DFT results

We ran HSE06 on the 2H-aluminium phosphide (10-10) surface (10.0-Å-thick slab) and found that its calculated lowest direct bandgap is 2.723 eV. In the lab, bulk AlP (F-43m) shows a smallest direct gap of 3.56 eV (300 K).

We ran PBE on titania (TiO2) (space group P3_221) and found that its calculated lowest direct bandgap is 3.540 eV. When TiO2 (anatase, I41/amd) is measured, the smallest direct gap is 3.5 eV.

We ran HSE06@PBE on the Cd2MgSeTe2 (010) surface (space group Cm) (9.0-Å-thick slab) and found that its calculated lowest direct bandgap is 2.517 eV.

When the zinc-blende silicon carbide (110) surface (H-terminated 4.6 Å slab) is calculated with HSE06, the calculated lowest direct bandgap is 3.885 eV. Measurements on bulk SiC (cubic, F-43m) find a smallest direct gap of 6.0 eV (300 K).

We ran PBEsol+D3(BJ) on CuPt-type GaInP2 and found that its calculated lowest direct bandgap is 0.496 eV. Experiment gives GaInP2 (R3m) a band gap of 1.8 eV (CuPt-ordered, 298 K, spontaneously ordered sample, approximate value).

When In2AlSb3 (space group P3m1) is calculated with HSE06@PBE, the calculated lowest direct bandgap is 0.869 eV.

When a (110) slab of zinc(II) selenide (ZnSe) (12.0-Å-thick slab) is calculated with PBE0@PBE, the calculated lowest direct bandgap is 3.463 eV. Experiment gives bulk ZnSe (zincblende, F-43m) a band gap of 2.7 eV (298 K).

We ran HSE06 on a two-dimensional (2D) nanosheet of GaInSe2 (space group P-3m1) (1 monolayer) and found that its calculated lowest direct bandgap is 2.572 eV.

We ran r2SCAN on NaCl-type cesium iodide and found that its calculated lowest direct bandgap is 4.584 eV. Experimentally, CsI (Pm-3m) has a band gap of 6.2 eV.

We ran PBE on the Cd5Se2Te3 (010) surface (space group Cm) (9.1-Å-thick slab) and found that its calculated lowest direct bandgap is 1.330 eV.

We ran HSE03 on the (101) surface of Mg4SiGe (space group P4/mmm) (14.5 Å film) and found that its calculated lowest direct bandgap is 0.680 eV.

When the AlInZnO4 (11-20) surface (space group R3m) (6.6-Å-thick slab) is calculated with HSE06, the calculated lowest direct bandgap is 3.286 eV.

We ran r2SCAN on the (110) surface of AlN (space group F-43m) (6.2 Å film) and found that its calculated lowest direct bandgap is 3.243 eV. In the lab, AlN (F-43m) shows a smallest direct gap of 5.93 eV (film, spectroscopic ellipsometry).

We ran HSE06@PBE on the SnAg2BaS4 (001) surface (space group I222) (8.3-Å-thick slab) and found that its calculated lowest direct bandgap is 2.301 eV.

We ran HSE06 on the chalcopyrite silver aluminium selenide (110) surface (10.7-Å-thick slab) and found that its calculated lowest direct bandgap is 2.662 eV. When bulk AgAlSe2 (I-42d) is measured, the band gap is 2.55 eV.

When the Ca2F3Cl (11-20) surface (space group R3m) (7.8-Å-thick slab) is calculated with HSE06@PBE, the calculated lowest direct bandgap is 6.505 eV.

We ran PBE+D3 on BiSb3Se2Te4 (space group Pm) and found that its calculated lowest direct bandgap is 0.216 eV.

We ran HSEsol on the (111) surface of diamond-cubic Ge (space group Fd-3m) (16.6 Å film, hydrogen-capped) and found that its calculated lowest direct bandgap is 0.778 eV.

We ran HSE06@PBE on a thin film exposing the (11-20) face of SrRbCO3F (thickness of about 8 Å, with substitution of the outermost O by Se) and found that its calculated lowest direct bandgap is 3.652 eV.

We ran PW91 on the yttrium orthoaluminate perovskite (100) surface (5.3-Å-thick slab) and found that its calculated lowest direct bandgap is 3.401 eV.

We ran LDA on MoWO6 (space group Pm) and found that its calculated lowest direct bandgap is 2.257 eV.

When a (110) film of TlI (about 15 Å thick) is calculated with HSE06@PBE, the calculated lowest direct bandgap is 2.230 eV.

We ran HSE06@PBE on a sheet of H3OF (space group Pnma) (2 layers) and found that its calculated lowest direct bandgap is 9.147 eV.

We ran HSE06@PBE on a two-dimensional (2D) nanosheet of orthorhombic tin monoselenide (space group Pnma) (number of layers: 3) and found that its calculated lowest direct bandgap is 1.406 eV. In the lab, bulk SnSe (orthorhombic (GeS-type, Pnma)) shows a smallest direct gap of 1.07 eV (single crystal, 20 K, photoreflectance).

We ran LDA on the (11-20) surface of wurtzite CdS (space group P63mc) (10.3 Å film) and found that its calculated lowest direct bandgap is 1.666 eV. Measurements on bulk CdS (greenockite, P63mc) find a band gap of 2.4 eV.

When a (001) slab of ruthenium diselenide (RuSe2) (space group Pa-3) (5.9-Å-thick slab) is calculated with HSE06@PBE, the calculated lowest direct bandgap is 1.203 eV.

We ran HSE06@PBE on the Si2CN4 (100) surface (space group Aea2) (8.3-Å-thick slab) and found that its calculated lowest direct bandgap is 5.113 eV.

We ran HSE06@PBE on a two-dimensional (2D) nanosheet of germanium phosphide (GeP) (space group C2/m) (1 monolayer) and found that its calculated lowest direct bandgap is 2.457 eV. In the lab, bulk GeP (C2/m) shows a band gap of 0.9 eV.

When a (110) slab of magnesia (MgO) (18.0-Å-thick slab) is calculated with LAK, the calculated lowest direct bandgap is 2.535 eV. When bulk MgO (Fm-3m) is measured, the band gap is 7.7 eV (direct, optical).

We ran HSE06@PBE on a two-dimensional (2D) nanosheet of 3R-gallium(II) selenide (number of layers: 4) and found that its calculated lowest direct bandgap is 1.787 eV. Experiment gives GaSe (R3m) a band gap of 2.3 eV (film, doped, 3 layers, 77 K, Scanning tunnelling spectroscopy).

We ran LDA on the LiNaS2 (010) surface (space group C2/m) (4.6-Å-thick slab) and found that its calculated lowest direct bandgap is 2.002 eV.

When the alpha-PbO2-type stannic oxide (001) surface (space group Pbcn) (10.5-Å-thick slab) is calculated with LDA, the calculated lowest direct bandgap is 0.466 eV. Experimentally, SnO2 (Pbcn) has a band gap of 3.74 eV (film, optical transmission).